First-principles data

crystal; symmetry; functional; remark; result; expt.
TiTa3O8; P2/m; PBE; -; "density of states within about 0.4 eV of the Fermi energy 0.441 states/eV per atom; degree of spin polarisation around EF 18.44 %; max. atomic spin moment ms 0.477 Bohr magnetons"; -
InNa3O2; Pmmm; LDA; -; heat of formation -1.1 eV/atom; -
rock-salt CrN; Fm-3m; LDA; "not the ground state; doubtful; without LO-TO splitting"; ω_max(Γ) 290 cm-1; CrN (Fm-3m): highest zone-centre phonon 403 cm⁻¹ (film, 300 K, far-infrared ellipsometry)
Hf3SnO8; Cmmm; PBEsol; -; heat of formation -3.1 eV/atom; -